Simulation summary

Task: estimate the HSE06 result for SnGe₃S₄ in Pm ([100] axis strained uniaxially by +1%) (remark: doubtful).
Answer: calculated band gap 0.4 eV
Experimentally, Ge0.75Sn0.25S (Pnma) has a band gap of 1.4 eV (nanostructure, diffuse reflectance).

Q: What does LDA give for K2ClBr in R-3m (-3% biaxial strain in the (0001) plane, other dimensions held)?
A: The calculated band gap is 4.4 eV.

Q: What does GW (G0W0 from PBE) give for Li2SnF6 in P-31m?
A: The calculated band gap is 9.2 eV.

Q: What does HSEsol give for Sc₃C₂F in P-3m1 (ordering with P3m1 symmetry, 33% of pairs unlike)?
A: The calculated band gap is 1.2 eV.